Simulation summary

Calculations on tetragonal AlLa₂O₆Ru (space group P4/mmm) (at 12 GPa) with revTPSS yield a density of states N(E) averaged over approximately EF ± 0.2 eV of 0.334 states/eV per atom.

With r2SCAN, we obtain for LiNi2FeO4 (space group P-421m) a total magnetic moment per atom of 0.00 μ_B/atom.

Calculations on tetragonal Ca₂O₆TiZr (space group P4/mmm) (on the lattice of Sr2ZrTiO6) with PBE yield a calculated E_gap of 1.61 eV.

Calculations on tetragonal CrHfN₅Ti₃ (space group I4mm) with AM05 yield a density of states N(E) averaged over approximately EF ± 0.2 eV of 0.370 states/eV per atom, a spin polarisation in the vicinity of the Fermi level of -11.72 % and a highest spin moment of any atom of 2.335 Bohr magnetons.

With r2SCAN, we obtain for tetragonal platinum digermanide (PtGe₂) (space group I4/mmm) a mass density of 11.00 g/cc, a mean nearest-neighbour distance of 2.561 Å, a unit-cell edge length a of 3.632 Å, a c lattice constant of 7.792 Å and a d_min(Pt–any atom) of 2.634 Å.

With PBEsol, we obtain for tetragonal Co₂RhTa (space group P4/mmm) (+0.75% biaxial strain in the (100) plane) a density of states N(E) averaged over approximately EF ± 0.2 eV of 0.860 states/eV per atom, an average band velocity magnitude at EF of 3.025 10⁵ m/s, an energy relative to the unstrained structure of 1.715 meV/atom and a mean biaxial stress (tension positive) of 3.050 GPa.

Calculations on trigonal InN₃ScY (space group P3m1) (-3% biaxial strain in the (0001) plane) with PBEsol yield a calculated E_gap of 0.83 eV.

Calculations on rhombohedral In₂N₅Sc₂Y (space group R-3m) with MACE-MPA-0 (machine-learned potential) yield an incompressibility of 158 GPa.

Calculations on cubic barium titanate (-2.4% biaxial strain in the (001) plane, other dimensions held) with rigid-ion Morse (force field) yield a lowest zone-centre optic mode frequency (negative when imaginary) of 205.7 cm-1.

With PET-OMat-S (machine-learned potential), we obtain for tetragonal CdMg₃SeTe₃ (space group P4/mmm) a formation enthalpy of -0.73 eV atom⁻¹.

Calculations on inverse perovskite InNSm₃ with PBE yield a density of states N(E) averaged over approximately EF ± 0.2 eV of 3.956 states/eV per atom, a spin polarisation in the vicinity of the Fermi level of 75.23 % and a highest spin moment of any atom of 5.408 Bohr magnetons.

With PET-MAD-S 1.6+D3(BJ) (machine-learned potential), we obtain for rhombohedral Bi₈Te₉ (space group R-3m) (+0.75% uniaxial strain along [11-20]) an energy relative to the unstrained structure of 0.213 meV/atom and a σ (uniaxial, tension positive) of 0.255 GPa.

With PBEsol, we obtain for FeNiB2 (space group I-4m2) (-3% biaxial strain in the (110) plane) a density of states N(E) averaged over approximately EF ± 0.2 eV of 0.588 states/eV per atom, a spin polarisation in the vicinity of the Fermi level of -60.70 %, a highest spin moment of any atom of 0.850 Bohr magnetons, an energy relative to the unstrained structure of 28.38 meV/atom and a mean biaxial stress (tension positive) of -20.38 GPa.

Calculations on tetragonal Fe₆Ni₅Pt (space group P4/mmm) (-1.6% uniaxial strain along [110]) with PBE yield a mean transverse strain ε_trans of 0.632 %.

Calculations on rhombohedral SeTe₄Zn₅ (space group R3m) with LDA yield a formation enthalpy of -0.30 eV atom⁻¹.

In experiments on TiSi (Pnma), the band gap is 0 eV (metallic, no gap). Calculations on B27 titanium monosilicide with LAK yield a calculated E_gap of 0.00 eV.

Calculations on a sheet of Hf2ZrS6 (+1.5% biaxial strain in its plane) with HSEsol yield an ionization energy of 7.05 eV.

With LDA, we obtain for AuSbH4 (space group Cmmm) (at 4.5 GPa) a calculated E_gap of 0.00 eV.

With r2SCAN, we obtain for Cd3Hg3Be5ZnS12 (space group P31m) (-3% biaxial strain in the (0001) plane) a calculated minimum direct band gap of 0.925 eV.

Experimentally, LiInS2 (Pna21) has a highest zone-centre phonon of 400 cm⁻¹ (at room temperature, by infrared reflectivity, on a single crystal). Calculations on orthorhombic lithium thioindate (LiInS₂) (space group Pna2₁) with PBEsol (remark: without LO-TO splitting) yield a highest phonon wavenumber at q = 0 (without LO–TO splitting) of 382 cm-1.

Measurements on BaS (Fm-3m) find a bulk modulus of 39.42 GPa (powder). Calculations on rock-salt barium sulfide (space group Fm-3m) with SevenNet-0 (machine-learned potential) yield an incompressibility of 37 GPa.

As measured, TiO2 (anatase, I41/amd) has an electron mass of 1 m_e (approximate). With PBEsol, we obtain for tetragonal titanium dioxide (TiO₂) (space group P4₂/nmc) an electron effective mass m* of 0.69 m_0.

Calculations on orthorhombic AsIn₅P₄ (space group Imm2) with PET-OMat-S+D3(BJ) (machine-learned potential) yield an incompressibility of 62 GPa.

Calculations on rhombohedral BiNa₂NbO₆ (space group R3) with r2SCAN (remark: doubtful: it includes the strain energy of another functional's geometry) yield a formation enthalpy of -1.98 eV atom⁻¹.

With TPSS, we obtain for trigonal Cd₅MgS₆ (space group P3m1) (on the lattice of MgCd5Se6) a calculated E_gap of 1.32 eV.

Calculations on a sheet of WReS4 with PW91 yield an E_vac − EF of 4.50 eV.

Calculations on Ba2SrTi3O9 (space group Cmmm) (at 10 GPa) with PBEsol yield a longest Ti bond length in the first coordination shell of 1.963 Å and a volumetric change of -4.812 %.

With WC, we obtain for cubic AuHoSn (space group F-43m) (+3% biaxial strain in the (001) plane) a density of states N(E) averaged over approximately EF ± 0.2 eV of 6.138 states/eV per atom, an average band velocity magnitude at EF of 0.329 10⁵ m/s, a spin polarisation in the vicinity of the Fermi level of -95.49 % and a highest spin moment of any atom of 3.629 Bohr magnetons.

With PET-MAD-S 1.6 (machine-learned potential), we obtain for hexagonal HgSe₂Zn (space group P6₃mc) an incompressibility of 52 GPa.

With PBE+D3, we obtain for wurtzite InN (space group P63mc) (+3% biaxial strain in the (10-10) plane) an energy relative to the unstrained structure of 17.68 meV/atom and a mean biaxial stress (tension positive) of 6.122 GPa.

Calculations on orthorhombic AlFePtRh (space group Pmmm) (+3% uniaxial strain along [010]) with PET-OMat-S (machine-learned potential) yield an average volume per atom of 14.1 Å3/atom.

Experimentally, CdO (rocksalt, Fm-3m) has a band gap of 0.84 eV (300 K, indirect). With r²SCAN+rVV10, we obtain for tetragonal cadmium oxide (CdO) (space group P4₂/mnm) (remark: doubtful: so small a gap may close between the k-points) a calculated E_gap of 0.06 eV.